RPBE run on Ge₂SeTe in R3̄m finished: volume per atom = 26 Å3/atom
PET-OMAD-S (machine-learned potential) run on luzonite-type In3GaAs4 in P-43m, -4.5% uniaxial strain along [110] finished: volume per atom = 26 Å3/atom
GGA-PBEsol run on cubic WO₃ finished: volume per atom = 14 Å3/atom; vs experiment: WO3 (P21/c): volume = 13.22 Å³/atom (diffraction)
PET-OMat-S (machine-learned potential) run on RuWNiAl in F4̄3m finished: volume per atom = 14 Å3/atom
rVV10 run on GeCl2 in P-3m1 finished: volume per atom = 26 Å3/atom
GGA-PBE run on Co₃S₄ in Fd3̄m finished: volume per atom = 14 Å3/atom; vs experiment: volume = 14.84 Å³/atom (diffraction)
MACE-MPA-0 (machine-learned potential) run on Zr₂N₂O in I4/mmm finished: volume per atom = 18 Å3/atom
PET-OMAD-S (machine-learned potential) run on BaIn2 in P4/nmm, -1.5% uniaxial strain along [110] finished: volume per atom = 33 Å3/atom
r2SCAN meta-GGA run on ThGa₂ in P6/mmm, biaxially strained by +1.5% in the (0001) plane finished: volume per atom = 23 Å3/atom; vs experiment: unstrained ThGa2 (P6/mmm): volume = 22.17 Å³/atom (diffraction)
vdW-DF2 run on C in R3̄m, biaxially strained by +2.4% in the (0001) plane finished: volume per atom = 10 Å3/atom; vs experiment: unstrained C (Fd-3m): volume = 5.67 Å³/atom (323 K, diffraction)
GGA-PBEsol run on CdHgSSe in R3m finished: volume per atom = 27 Å3/atom
GFN1-xTB (tight binding) run on Al₄P₂AsSb in Pmm2, at 2 gigapascals finished: volume per atom = 22 Å3/atom
GGA-PBE run on BaSrZr₂O₆ in P4/mmm finished: volume per atom = 15 Å3/atom
MACE-MPA-0 (machine-learned potential) run on Co₃Sn₂S₂ in R3̄m, biaxially strained by +3% in the (101̄0) plane finished: volume per atom = 16 Å3/atom; vs experiment: unstrained Co3Sn2S2 (R-3m): volume = 15.54 Å³/atom (diffraction)
GGA-PBEsol run on W₄MoN₅ in P6̄m2, biaxially strained by -1.6% in the (0001) plane finished: volume per atom = 10 Å3/atom
GGA-PBE run on Hf₃GeO₈ in C2/m finished: volume per atom = 12 Å3/atom